[PET-OMAD-S (machine-learned potential)] PdRu6 (space group R-3m): atomic volume = 14 A^3/atom
[r2SCAN] La3Cu2Ge4 (space group C2/m), +2.4% uniaxial strain along [100]: atomic volume = 23 A^3/atom
[PET-MAD-S 1.6 (machine-learned potential)] MgSiCl6 (space group R-3): atomic volume = 21 A^3/atom
[BLYP] Ti3Rh2Cu2Al (space group Pmm2), +2.4% biaxial strain in the (001) plane: atomic volume = 16 A^3/atom
[mBEEF] Sc6CoSe2 (space group P-62m): atomic volume = 20 A^3/atom
[PET-OMat-S (machine-learned potential)] Ga2Se3 (space group P61), +1% biaxial strain in the (10-10) plane: atomic volume = 27 A^3/atom [observed: unstrained Ga2Se3 (Cc): volume = 24.56 Å³/atom (diffraction)]
[PBEsol] HfNb5MoN7 (space group I4mm): atomic volume = 11 A^3/atom
[r2SCAN+D3(BJ)] Pt2S3 (space group R-3m), at 3 GPa: atomic volume = 17 A^3/atom